First-principles data

With HSE, we obtain for Fe$_{2}$Co$_{5}$PtNi$_{4}$ in #2 a magnetic moment per atom of 1.66 μ_B/atom.
With HSE, we obtain for Ca$_{2}$GeS$_{4}$ in #70 an enthalpy of formation of -1.49 eV/atom.
With GGA-PBEsol, we obtain for neutral S$_\text{Se}$ in ordered KLiS$_{0.5}$Se$_{0.5}$ in #99 (periodic cell with 24 atoms) a calculated largest E$_{g}$ near the Fermi energy of 2.822 eV and a calculated ε(lowest unoccupied) − ε(highest occupied) of 2.822 eV.
Calculations on δ′-Ti$_{2}$N in #141 with r²SCAN yield a cell volume per atom of 12.6 A^3/atom. Experimentally, it has a volume of 12.58 Å³/atom (diffraction).
With PET-MAD-S 1.6 (machine-learned potential), we obtain for Pb$_\text{Pt}$ in PtN$_{2}$ in #205 (site fraction 1/16) a substitution energy of 2.30 eV.
Calculations on the (10$\bar{1}$1) surface of Mo$_{3}$N$_{2}$ in #166 (9.8 Å slab) with mBEEF yield a calculated energy band gap of 0.00 eV.
Calculations on Au$_\text{Pd}$ (site 1 of 2) in D024 TiPd$_{3}$ (8.33% Au substitution) with GGA-PBEsol yield a density of states N(E) averaged over approximately E$_{F}$ ± 0.4 eV of 0.656 states/eV per atom.
With GGA-PBEsol, we obtain for Li substituting for Cu (6-fold site) in CuFeSb in R-3m (1 in 8) a lattice parameter along the a axis of 4.060 Å, a lattice parameter c of 19.68 Å, an average bond length at the dopant site (6 nearest neighbors) of 2.473 Å and a change in average atomic volume of 0.285 %.
Calculations on V$_{3}$Al in #123 with HSE yield a density of states N(E) averaged over approximately E$_{F}$ ± 0.4 eV of 0.525 states/eV per atom.
With r2SCAN+SOC, we obtain for Ta$_{9}$Zn$_{2}$Pd$_{25}$ in #71 (dopant pair: middle) a density of states N(E) averaged over approximately E$_{F}$ ± 0.4 eV of 0.402 states/eV per atom.
With GGA-PBEsol, we obtain for a 2D sheet of CuB2C8N8 a highest spin moment of any atom of 0.681 Bohr magnetons.
Calculations on the (010) surface of CaBiS2Br in C2/m (6.0 Å film) with HSE12 yield a valence band maximum below the vacuum level of 6.27 eV.